crystal & space group & system & measured & functional & remark & result \\
\hline
PdNiGeSi & Pmn2$_1$ & - & - & r²SCAN & - & density of states N(E) averaged over approximately E$_F$ ± 0.2 eV 0.263 states/eV per atom \\
VPd$_5$Br$_2$ & - & 2D sheet & - & r²SCAN & - & density of states N(E) averaged over approximately E$_F$ ± 0.2 eV 0.595 states/eV per atom; spin polarisation in the vicinity of the Fermi level 51.70 %; largest single-site spin moment (m$_{max}$) 1.450 μB \\
Pb$_4$Zn$_2$SeTe$_5$ & Pm & - & - & PET-MAD-S 1.6 (machine-learned potential) & - & volume per atom 33.6 Å³ per atom \\
SrO & P4/nmm & - & SrO (Fm-3m): electron mass 0.77 m_e (polaron, Hall mobility) & PBEsol & - & average electron effective mass 0.37 m0 \\
MnFe2Ni3 & P2/m & - & - & MACE-MPA-0 (machine-learned potential) & - & lowest Γ-point phonon frequency excluding acoustic modes (imaginary reported as negative) 115.2 cm⁻¹ \\
zirconium titanate & Cmmm & under uniaxial strain of +2.25% in the [010] direction, other dimensions fixed & - & PBEsol & - & harmonic mean of the directional hole effective masses 2.167 m0; strain-induced change in total energy 7.199 meV atom⁻¹; σ$_{uniaxial}$ (tensile > 0) 9.099 GPa \\
ZnSnO$_2$ & P4mm & P = 4 GPa & - & rev-vdW-DF2 & - & lattice parameter a 3.849 Å; lattice parameter c 4.061 Å; volumetric mass density 5.965 g/cm³; mean NN distance 2.062 Å; shortest Sn nearest-neighbour distance 2.223 Å; longest center-to-vertex distance in the Sn coordination polyhedron 2.223 Å \\
CuGe$_2$ & I4/mcm & initially I4/mcm & - & PET-OMat-S (machine-learned potential) & - & E − E(Fmmm) 0.150 meV atom⁻¹ \\
Sr$_2$MgReSe$_6$ & Fm$\bar{3}$m & - & - & r²SCAN & - & density of states N(E) averaged over approximately E$_F$ ± 0.2 eV 0.759 states/eV per atom \\
CoPtCu & P3m1 & - & - & PBEsol & doubtful: it includes the strain energy of another functional's geometry & formation energy from the elements 0.06 eV per atom \\
Pt$_3$Ni & Pm$\bar{3}$m & fixed Fe$_3$Ni cell & - & PBE & doubtful & density of states N(E) averaged over approximately E$_F$ ± 0.2 eV 1.271 states/eV per atom \\
beta-indium(II) selenide & P6$_3$/mmc & - & - & SevenNet-0+D3(BJ) (machine-learned potential) & - & volume per atom 29.8 Å³ per atom \\
NaAgH$_2$O$_2$ & Pm & - & - & MACE-MPA-0 (machine-learned potential) & - & lowest Γ-point phonon frequency excluding acoustic modes (imaginary reported as negative) -116.7 cm⁻¹ \\
spinel nickel orthogermanate & - & under biaxial strain of +1.5% in the (001) plane, other dimensions fixed & - & rigid-ion Morse (force field) & - & strain-induced change in total energy 5.655 meV atom⁻¹; average of the two in-plane principal stresses (tension taken as positive) 5.708 GPa \\
MnFe$_2$Ni & P4/mmm & under uniaxial strain of +1% in the [001] direction & - & MEAM (force field) & - & volume per atom 11.8 Å³ per atom \\
elemental gallium-I & - & P = 8 GPa & Ga (Cmce) at ambient pressure: highest zone-centre phonon 246 cm⁻¹ (Raman scattering) & PET-OMat-S (machine-learned potential) & without LO-TO splitting & highest Γ-point phonon frequency 273 cm⁻¹ \\
Zr$_2$SSe$_3$ & P3m1 & fixed Sn$_2$SSe$_3$ cell & - & MACE-MPA-0+D3(BJ) (machine-learned potential) & - & Hill shear modulus 20.50 GPa; Hill-averaged Young's modulus 48.54 GPa; elastic constant C$_{11}$ 100.3 GPa; elastic constant C$_{12}$ 11.97 GPa; elastic constant C$_{13}$ 1.90 GPa; elastic constant C$_{33}$ 33.06 GPa \\
WMo3S6Se2 & Cm & at 6 GPa & - & PBE+D3(BJ) & doubtful & average electron effective mass 0.46 m0 \\
Ge$_3$Si & R3m & under biaxial strain of -3% in the (10$\bar{1}$0) plane, other dimensions fixed & - & Tersoff (force field) & without LO-TO splitting & highest Γ-point phonon frequency 468 cm⁻¹ \\
LaYV$_2$O$_8$ & I$\bar{4}$m2 & strained +1.12% in shear between [110] and [001] & - & PBEsol & - & strain-induced change in total energy 0.210 meV atom⁻¹; tangential stress 0.438 GPa \\
Na2TaNbO6 & R3 & - & - & PBEsol & - & volume per atom 12.9 Å³ per atom \\
Mo$_2$V$_2$S$_7$Se & Pm & - & - & optB88-vdW & doubtful: it includes the strain energy of another functional's geometry & formation energy from the elements -1.04 eV per atom \\
cobalt monoselenide & P6$_3$/mmc & under uniaxial strain of -1.2% in the [0001] direction & unstrained CoSe (P63/mmc): volume 15.12 Å³/atom (diffraction) & PET-OMat-S (machine-learned potential) & - & volume per atom 14.7 Å³ per atom \\
Sc$_5$InN$_6$ & C2/m & under biaxial strain of -0.5% in the (100) plane & - & PBEsol & - & longest center-to-vertex distance in the Sc coordination polyhedron 2.256 Å; (100) out-of-plane strain 0.276 % \\
calcium digermanide & P$\bar{3}$m1 & - & - & TPSS & doubtful: it includes the strain energy of another functional's geometry & formation energy from the elements -0.52 eV per atom \\
PbHgSe2 & - & sheet, +0.75% biaxial strain in its plane & - & PBEsol & - & calculated minimum direct energy gap 0.331 eV \\
Ba$_2$PbSnO$_6$ & P4/mmm & under biaxial strain of +0.5% in the (001) plane & - & r²SCAN & - & strain-induced change in total energy 0.532 meV atom⁻¹; average of the two in-plane principal stresses (tension taken as positive) 1.430 GPa \\
hexagonal tungstia & P6/mmm & under uniaxial strain of +2% in the [1$\bar{1}$00] direction & - & PBEsol & - & mean transverse strain ε$_{trans}$ -0.259 % \\
Cd$_2$MnZnTe$_4$ & Cm & under uniaxial strain of +2% in the [100] direction & - & SevenNet-0+D3(BJ) (machine-learned potential) & - & strain-induced change in total energy 1.377 meV atom⁻¹; σ$_{uniaxial}$ (tensile > 0) 0.715 GPa \\
BaCaZr$_2$O$_6$ & I$\bar{4}$2m & - & - & rigid-ion Morse (force field) & - & lowest Γ-point phonon frequency excluding acoustic modes (imaginary reported as negative) -75.69 cm⁻¹ \\
rutile titanium(IV) oxide & - & under biaxial strain of -2% in the (001) plane & unstrained TiO2 (P42/mnm): volume 10.40 Å³/atom (diffraction) & GFN1-xTB (tight binding) & - & volume per atom 9.0 Å³ per atom \\
HfMoTiO$_6$ & P3m1 & - & - & PW91 & - & largest single-site spin moment (m$_{max}$) 1.374 μB \\